Computed values

* bismite (Bi2O3): PBEsol calculated least direct gap 2.40 eV; vs observed: Bi2O3 (β, tetragonal, P-421c): band gap 2.58 eV
* triclinic Ti7HfRb32O32 in P1, no. 1: r2SCANh calculated band gap 4.15 eV
* Y13HfGe7Se7 in C2, (010) surface: r²SCAN (remark: on the first side of (010), with the saddle 0.02 eV below the gas) barrier to splitting gaseous H2 in r2SCAN 0 eV
* rhombohedral Pb3Sr3NaCl13 in R3, no. 146: r²SCAN density 3.88 g/cm³, energy above competing phases 33 meV/atom, cohesive energy 3.68 eV/atom
* chalcopyrite MgSiAs2 in I-42d, no. 122: r²SCAN calculated least direct gap 1.53 eV; vs observed: band gap 1.83 eV
* monoclinic Er3SmS6 in P2_1/m, no. 11, (10-1) surface: r²SCAN surface energy 0.80 J/m2
* Li4Ir3Al5 in Imm2: r²SCAN bulk modulus 125 GPa
* KYTe2 in R-3m: r2SCAN+rVV10 energy of formation -1.67 eV/atom
* trigonal Al35O3N33 in P3m1, no. 156: r²SCAN energy of formation -1.73 eV/atom
* triclinic SnHPO3 in P-1, no. 2: HSE06 calculated band gap 4.26 eV
* monoclinic LiNaTeS3 in P2_1/c, no. 14, (100) surface: r²SCAN ionization energy 5.61 eV
* orthorhombic AlZnAsS in Pca2_1, no. 29: r²SCAN calculated band gap 2.59 eV
* Sc3AsSe in P4/nmm: r²SCAN bulk modulus 87 GPa
* tetragonal Ni2NaGe2 in I4/mmm, no. 139, (105) surface, no spin: r²SCAN work function 3.62 eV
* monoclinic NbSbO5 in Cc, no. 9: r2SCAN+rVV10 bulk modulus 141 GPa
* hexagonal Sn5Nb3Cs in P6/mmm, no. 191: r²SCAN net moment 0.00 μB/atom